URuB4 (space group Cmmm), +3% uniaxial strain along [001] by DFT (r2SCAN) => maximum distance from U to its first-shell neighbors 3.106 angstrom, mean lateral strain ε_lat -0.661 %
Fe2V2O7 (space group C2/c) by DFT (r2SCAN) => ΔH_f -2.2 eV per atom
CuGeF6 (space group P-3) by BEEF-vdW (remark: doubtful: it includes the strain energy of another functional's geometry) => ΔH_f -1.9 eV per atom
MnAl6Ga2 (space group P-62m) by hybrid DFT (HSE06) => density of states within about 0.2 eV of the Fermi energy 0.268 states/eV per atom
WSi2 (space group Pnma), +1.6% biaxial strain in the (001) plane, other dimensions held by rev-vdW-DF2 => density of states within about 0.4 eV of the Fermi energy 0.106 states/eV per atom
CsRbAs2O5 (space group P1) by DFT (r2SCAN) => electron band mass 1.15 m_e
FeRh2In3 (space group P4/mmm) by DFT-PBEsol (remark: not the ground state) => lowest q = 0 optical phonon frequency ν_opt (minus sign if imaginary) 81.09 cm-1
NbV2CrN4 (space group Cmmm) by optB88-vdW => calculated band gap 0.0 eV
Ba3GeO5 (space group P-43m) by DFT (r2SCAN) (remark: doubtful) => hole effective mass (harmonic mean over directions) 1.078 m_e
ordered In0.5Ga0.5P0.25Sb0.75 (space group P3m1) by DFT (LDA) => volume per atom 29 Å³/atom
ZnHfNbC (space group P2/m), on the lattice of MgHfNbC by DFT (r2SCAN) => Debye temperature Θ_D from the average sound velocity 328.9 K
Co3Pd2 (space group R-3m), spins ferromagnetic by DFT-PBEsol => volume per atom 12 Å³/atom
ordered Mg0.2Cd0.6Zn0.2S0.6Se0.4 (space group P1), P1 order with 47% unlike pairs by HISS => calculated band gap 2.6 eV
TcPt3O6 (space group Cmmm), +3% biaxial strain in the (010) plane by vdW-DF3-opt1 => volume per atom 12 Å³/atom
ordered Au2Si0.25Ge0.75S3 (space group P1), on the lattice of Ag8SiGe3S12 by DFT (r2SCAN) (remark: doubtful) => electron band mass 0.78 m_e
Al6SbAs5 (space group R3) by GFN1-xTB (tight binding) => elastic stiffness constant C44 20.51 GPa, Poisson's ratio ν_H in the Hill approximation 0.332, Vickers hardness predicted by an empirical model 3.775 GPa, aggregate compressional wave velocity V_P 4.925 km/s, transverse elastic wave velocity in the polycrystal 2.469 km/s, Debye temperature Θ_D from the average sound velocity 293.3 K
La2Y4Au4ZnAgIn6 (space group Imm2) by DFT-PBEsol => volume per atom 23 Å³/atom
Sc10MnRu (space group P-1) by DFT (r2SCAN) (remark: doubtful: the average over energy may be far from the value at the Fermi level itself, and can even change the other way) => density of states within about 0.4 eV of the Fermi energy 1.171 states/eV per atom
Mg2Pb2S3Se (space group Cmm2) by DFT (LDA) => volume per atom 28 Å³/atom
CaLaY2Te4 (space group Imma), Imma order with 62% unlike pairs by TM => volume per atom 30 Å³/atom
Co4Pt5Zn (space group P4/mmm) by hybrid DFT (HSE06) => calculated band gap 0.0 eV
CaMgAu2Si2 (space group P-3m1) by DFT (r2SCAN) => ΔH_f -0.5 eV per atom
Ba2UMgS6 (space group Fm-3m) by DFT-PBEsol => hole effective mass (harmonic mean over directions) 0.626 m_e, VRH shear modulus G 28.50 GPa, Young's modulus (Voigt–Reuss–Hill average) 73.97 GPa, elastic stiffness constant C11 116.0 GPa, elastic stiffness constant C12 33.52 GPa
C18H12N2O2 (space group P-1) by rVV10 (remark: doubtful) => lattice parameter a 3.773 angstrom; vs observed: a = 3.817, b = 6.516, c = 13.531 Å (single crystal, 293 K, single-crystal X-ray diffraction, on the paper's own axes)